Computed values

In12C2P3N (No. 1) by GGA-PBEsol -> density of states N(E) averaged over approximately EF ± 0.4 eV 0.273 states/eV per atom
Ca2RuCoSn4 (Amm2) by MACE-MPA-0 (machine-learned potential) -> isotropic shear modulus μ (Hill approximation) 31.43 GPa, E_VRH 81.34 GPa, Hill-averaged Poisson ratio 0.294, vL (polycrystal) 3.988 km s⁻¹, transverse elastic wave velocity in the polycrystal 2.154 km s⁻¹, elastic-constant Debye temperature TD 255.8 K
Li2ZnBr2I2 (No. 1), -1% uniaxial strain along [010] by r2SCANh -> calculated band gap Eg 4.61 eV
TaPdCuIn (No. 216) by MS-PBEl -> volume 16.0 Å3/atom
Co2Ni2GeSi (P4mm) by r2SCAN meta-GGA (remark: doubtful) -> volume 11.6 Å3/atom
TaSn2S4Se2 (P3m1) by r2SCAN-L (remark: doubtful: it includes the strain energy of another functional's geometry) -> formation energy -0.42 eV per atom
NpN (Fm-3m) by HSE06 hybrid DFT -> net magnetic moment μ 1.80 Bohr magnetons per atom [experimental value: saturation moment per atom = 0.7 μB (NaCl type, extrapolated to 0 K)]
LuZn4 (No. 139) by GGA-PBEsol -> formation energy -0.21 eV per atom
YLuP (No. 129) by GGA-PBEsol -> volume 21.6 Å3/atom
CaAl2S4 (I4/m) by PET-MAD-S 1.6 (machine-learned potential) -> elastic stiffness c44 16.12 GPa, Hill-averaged Poisson ratio 0.210, vL (polycrystal) 4.974 km s⁻¹, transverse elastic wave velocity in the polycrystal 3.013 km s⁻¹, elastic-constant Debye temperature TD 345.1 K
Ca2CuAgMnO2S2 (No. 119) by GGA-PBEsol -> volume 14.8 Å3/atom
InGaAsSb (Pmmn), on the lattice of InAlAsSb by HSEsol -> calculated band gap Eg 0.00 eV
La2S2Te (P-3m1) by GGA-PBEsol -> volume 29.1 Å3/atom
VPt2Se3Te3 (No. 156) by rev-vdW-DF2 -> net magnetic moment μ 0.17 Bohr magnetons per atom
BeCu2PbSe4 (No. 5) by HSE06 hybrid DFT (remark: doubtful: it includes the strain energy of another functional's geometry) -> energy relative to the I-42m ordering -9.621 meV atom⁻¹
C30H18 (No. 15), at 6 GPa by AK13 -> calculated band gap Eg 1.10 eV
MgZnPbTiO6 (No. 146) by r2SCAN+rVV10 (remark: doubtful: it includes the strain energy of another functional's geometry) -> formation energy -2.30 eV per atom
Sr2Pt3LiSn4 (No. 115) by r2SCAN meta-GGA -> density 8.858 g/cm³, mean distance to the closest neighbouring atom 2.847 Å, cell parameter a 4.645 Å, cell length c 10.79 Å, average distance from the Li site to its 4 nearest neighbors 2.696 Å
rock-salt ScN, -0.5% biaxial strain in the (001) plane by r2SCAN meta-GGA -> E_strained − E_unstrained 0.974 meV atom⁻¹, mean biaxial stress (tension positive) -2.407 GPa
TaCo6Ti5 (Cmmm), at 5 GPa by r2SCAN meta-GGA (remark: doubtful) -> net magnetic moment μ 0.53 Bohr magnetons per atom
KTaO3 (Pm-3m), -0.5% biaxial strain in the (110) plane by HSE06 hybrid DFT -> calculated direct band gap 4.146 eV, E_strained − E_unstrained 0.982 meV atom⁻¹, mean biaxial stress (tension positive) -2.193 GPa [experimental value: unstrained KTaO3 (Pm-3m): smallest direct gap = 4.15 eV (295 K, spectroscopic ellipsometry)]
Mg2PdGaO6 (No. 146) by PBEsol+DMFT -> maximum long-time d-shell magnetic moment in the paramagnetic phase 0.181 Bohr magnetons, largest unscreened (instantaneous) d-shell local moment 1.210 Bohr magnetons, quasiparticle mass renormalisation 1.067
Ru8Ga (No. 139) by MACE-MPA-0 (machine-learned potential) -> lowest optical-branch frequency at the BZ center (negative for an imaginary mode) 110.9 1/cm
FeNi5Al (No. 123) by GGA-PBEsol (remark: not the ground state) -> bulk modulus B0 170 GPa
RuRhNiIr (Cmm2) by BLYP -> density of states N(E) averaged over approximately EF ± 0.2 eV 1.619 states/eV per atom, Fermi-surface average of vF 3.196 10⁵ m/s
Au2Ga (No. 225) by OFR2 -> density of states N(E) averaged over approximately EF ± 0.2 eV 0.348 states/eV per atom, Fermi-surface average of vF 12.65 10⁵ m/s
SrVSbO6 (P-1), P-1 order with 33% unlike pairs by r2SCAN meta-GGA -> median energy of optical transitions 7.155 eV, energy relative to the Cm ordering -44.73 meV atom⁻¹
CdPdPtGe2 (No. 119) by HSE12 -> calculated band gap Eg 0.00 eV
MgZnSiO4 (Cm) by AM05 -> average electron effective mass 0.35 m0
Ag7Al (No. 139) by OFR2 -> density of states N(E) averaged over approximately EF ± 0.2 eV 0.284 states/eV per atom
TaFeGa5 (No. 123), -2.25% biaxial strain in the (001) plane by AM05 (remark: doubtful: the k-mesh, or the interpolation on it, may be too coarse) -> density of states N(E) averaged over approximately EF ± 0.2 eV 0.444 states/eV per atom
Rb2SiF6 (No. 225), on the lattice of Cs2SiF6 by GW (G0W0 from PBE) -> calculated direct band gap 10.76 eV